DFT results

At the HSE06 hybrid DFT level, ScSbS in P4/nmm shows a bulk modulus K of 65 GPa.

According to DFT (PBEsol), YCaS₂ in P6₃/mmc, No. 194 has a bulk modulus K of 78 GPa.

At the PET-OMat-S (machine-learned potential) level, PbCuAgGeS3Se in P1 shows a bulk modulus K of 19 GPa.

At the MACE-MPA-0 (machine-learned potential) level, Ti3Zn2Cd in Cmmm shows a bulk modulus K of 112 GPa.

At the DFT (PBEsol) level, AlGa₂Fe₃ in P4/mmm, No. 123 shows a bulk modulus K of 194 GPa.

According to DFT (PBEsol), TaMoPd2 in Cmmm has a bulk modulus K of 244 GPa.

According to DFT (PBEsol), Ba5Bi2OS in P4/mmm has a bulk modulus K of 37 GPa.

At the SG4 level, Na₂RbCs₃As₂ in P3m1, No. 156 shows a bulk modulus K of 11 GPa.

At the HSE06 hybrid DFT level, CaLaAl2Si2 in P-3m1 shows a bulk modulus K of 67 GPa.

At the PET-MAD-S 1.6+D3(BJ) (machine-learned potential) level, Cd₂Mg₂SSe₃ in P3m1, No. 156 shows a bulk modulus K of 53 GPa.

At the DFT (PBEsol) level, GaInS₂Te in Cc, No. 9 shows a bulk modulus K of 22 GPa.

According to PET-MAD-S 1.6 (machine-learned potential), CuAgAu₂ in P4/mmm, No. 123 has a bulk modulus K of 114 GPa.

According to SevenNet-l3i5 (machine-learned potential), Ag₃Au₂ in Immm, No. 71 has a bulk modulus K of 109 GPa.

At the DFT (PBEsol) level, V3Mo3Ni2 in R32 shows a bulk modulus K of 242 GPa.

According to HSE06+D3(BJ), TiSTe in R-3m has a bulk modulus K of 43 GPa.

At the PET-MAD-S 1.6 (machine-learned potential) level, Zn₄Ra₂AsP₃ in Amm2, No. 38 shows a bulk modulus K of 52 GPa.

At the PET-OMAD-S (machine-learned potential) level, AgRbCsSb in Ama2, No. 40 shows a bulk modulus K of 15 GPa.

At the MACE-MPA-0 (machine-learned potential) level, In4Al3Sb4As3 in R3m shows a bulk modulus K of 46 GPa.

According to DFT (PBEsol), Bi₄Ir₄Se₃S in R3, No. 146 has a bulk modulus K of 137 GPa.

According to DFT (PBEsol), Al₄GeSb₂Te in I4̄2m, No. 121 has a bulk modulus K of 54 GPa.

According to HSE06 hybrid DFT, Al₄Ga₃La in P4/mmm, No. 123 has a bulk modulus K of 71 GPa.

At the PET-OMAD-S (machine-learned potential) level, SnHf₃O₈ in P4̄3m, No. 215 shows a bulk modulus K of 221 GPa.

At the DFT (PBEsol) level, RhRbSe₂ in R3̄m, No. 166 shows a bulk modulus K of 59 GPa.

According to DFT (PBEsol), scheelite-type VYO₄ in I4₁/a, No. 88 has a bulk modulus K of 154 GPa. Experiment gives it a bulk modulus of 138 GPa (powder, high-pressure XRD).